DFT results

With HSE06 hybrid DFT, we obtain for wurtzite indium nitride(11-20) surface (P6_3mc) (9.0 Å thick) an ionization potential of 6.0 eV.

With AM05, we obtain for a (010) slab of Y3Sc2InN6 (~7 Å slab cut parallel to {110} of the tetragonal parent structure, with Al occupying the outermost Y sites) an ionization potential of 4.5 eV.

Calculations on the (001) surface of SnPb2S3 (Immm) (12.4 Å film) with r2SCAN meta-GGA yield an ionization potential of 3.9 eV.

Calculations on cubic cadmium telluride(110) surface (4.7 Å thick) with HSE06@PBE yield an ionization potential of 5.8 eV. In the lab, it shows an ionisation energy of 5.78 eV ((110) face).

Calculations on the (010) surface of Au2S3 (Fdd2) (3.6 Å film) with HSE06@PBE (remark: doubtful: the step to a band edge, which was taken from another method's bands, may not hold here) yield an ionization potential of 6.0 eV.

With SCAN, we obtain for a freestanding sheet of 2H beta-gallium selenide (3-layer stack) an ionization potential of 5.6 eV. In the lab, GaSe (phase not stated) shows an ionisation energy of 5.4 eV.

Calculations on the (11-20) surface of wurtzite GaP (P63mc) (5.7 Å film) with DFT (PBE) yield an ionization potential of 5.6 eV. Measurements on GaP (F-43m) find an ionisation energy of 6 eV (approximate).

Calculations on Y3AlO6(010) surface (Cm) (6.9 Å thick) with revPBE yield an ionization potential of 4.5 eV.